Within DFT (PBE), the Al(Si) defect (next to 1 Si and 3 Sn) in trigonal Si₂GeSn [P3m1, trigonal] (1/18 substitution) is found to have a lattice constant a of 4.110 Å, a cell length c of 6.822 Å, an average of the 4 shortest interatomic distances from the doping site of 2.567 Å and a per-atom volume change ΔV/V_0 of 0.270 %.

hexagonal Co₃Si [P6₃/mmc, hexagonal] was studied in DFT (PBEsol), where its lattice constant a equals 4.919 Å, its cell length c equals 3.930 Å, its ρ_calc equals 8.264 g/cm³, its average distance from each atom to its closest neighbor equals 2.418 Å and its shortest nearest-neighbor distance equals 2.418 Å. Experiment gives it a = 4.98, c = 4.07 Å (powder).

The Zn(Cu) defect in orthorhombic TiPtCuAl₃ [Amm2, orthorhombic] (25% Zn substitution) was studied in DFT (PBEsol), where its lattice constant a equals 3.884 Å, its cell length b equals 3.694 Å, its cell length c equals 12.09 Å, its average of the 12 shortest interatomic distances from the doping site equals 2.750 Å and its per-atom volume change ΔV/V_0 equals 0.744 %.

Sr substituting for Na (site 2 of 2) in Na2AlInSi4O12 [C2] (1 in 4) was studied in DFT (PBE), where its lattice constant a equals 9.864 Å, its cell length b equals 9.090 Å, its cell length c equals 5.402 Å, its average of the 6 shortest interatomic distances from the doping site equals 2.512 Å and its per-atom volume change ΔV/V_0 equals 3.261 %.

orthorhombic ScInAlN₃ [Imm2, orthorhombic] was studied in DFT (PBE), where its lattice constant a equals 3.127 Å, its cell length b equals 4.529 Å, its cell length c equals 9.403 Å, its ρ_calc equals 5.706 g/cm³, its average distance from each atom to its closest neighbor equals 2.141 Å and its average distance from Sc to its 6 nearest neighbors equals 2.251 Å.

Within DFT (PBE), L10 NiFe [P4/mmm, tetragonal] is found to have a lattice constant a of 2.514 Å, a cell length c of 3.576 Å, a ρ_calc of 8.416 g/cm³, an average distance from each atom to its closest neighbor of 2.514 Å and a shortest nearest-neighbor distance of 2.514 Å. Experimentally, it has a = 2.533, c = 3.582 Å (diffraction). Experimentally, NiFe (tetrataenite, P4/mmm) has a density of 8.28 g/cm³.

The I(S) defect in orthorhombic ZnGeCS [I2₁2₁2₁, orthorhombic] (1/8 substitution) was studied in DFT (PBEsol), where its lattice constant a equals 4.890 Å, its cell length b equals 5.012 Å, its cell length c equals 10.36 Å, its average of the 4 shortest interatomic distances from the doping site equals 2.700 Å and its per-atom volume change ΔV/V_0 equals 2.990 %.

Within DFT (PBE), monoclinic Cu₃Al₄ [C2/m, monoclinic] is found to have a lattice constant a of 8.822 Å, a cell length b of 2.873 Å, a cell length c of 7.865 Å, a ρ_calc of 5.005 g/cm³, an average distance from each atom to its closest neighbor of 2.596 Å and a lattice angle β of the conventional cell of 96.42 °.

Within DFT (PBE), triclinic HfNF [P1̄, triclinic] is found to have a lattice constant a of 5.585 Å, a cell length b of 5.620 Å, a cell length c of 5.802 Å, a ρ_calc of 8.467 g/cm³, an average distance from each atom to its closest neighbor of 2.077 Å and a shortest nearest-neighbor distance of 2.002 Å.

B6Sb5N [P31m] was studied in DFT (PBE), where its lattice constant a equals 6.141 Å and its cell length c equals 5.797 Å.

Within DFT (PBEsol), the Ta(Ti) defect in cubic perovskite SrTiO₃ (1/7 substitution) is found to have a lattice constant a of 3.917 Å, an average of the 6 shortest interatomic distances from the doping site of 1.972 Å and a per-atom volume change ΔV/V_0 of 1.616 %.

The C(N) defect (site 3 of 6) in trigonal Y₄InAlN₆ [P3m1, trigonal] (16.7% C substitution) was studied in DFT (PBEsol), where its lattice constant a equals 3.363 Å, its cell length c equals 16.22 Å, its average of the 6 shortest interatomic distances from the doping site equals 2.409 Å and its per-atom volume change ΔV/V_0 equals 1.797 %.

orthorhombic Al₃N₂As [Imm2, orthorhombic] was studied in DFT (PBE), where its lattice constant a equals 3.299 Å, its cell length b equals 10.35 Å, its cell length c equals 4.825 Å, its ρ_calc equals 3.706 g/cm³, its average distance from each atom to its closest neighbor equals 2.007 Å and its shortest nearest-neighbor distance equals 1.918 Å.

The Cl(Te) defect in rhombohedral SnPbSTe [R3m, rhombohedral] (25% Cl substitution) was studied in DFT (PBE), where its lattice constant a equals 4.378 Å, its cell length c equals 21.56 Å, its average of the 6 shortest interatomic distances from the doping site equals 3.224 Å and its per-atom volume change ΔV/V_0 equals -0.810 %.

Within DFT (PBE), the O(C) defect in cubic diamond (C) (1/32 substitution) is found to have a lattice constant a of 3.599 Å, an average of the 4 shortest interatomic distances from the doping site of 1.746 Å and a per-atom volume change ΔV/V_0 of 2.370 %.

Within r2SCAN meta-GGA, tetragonal TiTaNb₂C₄ [P4mm, tetragonal] is found to have a lattice constant a of 3.147 Å and a cell length c of 8.860 Å.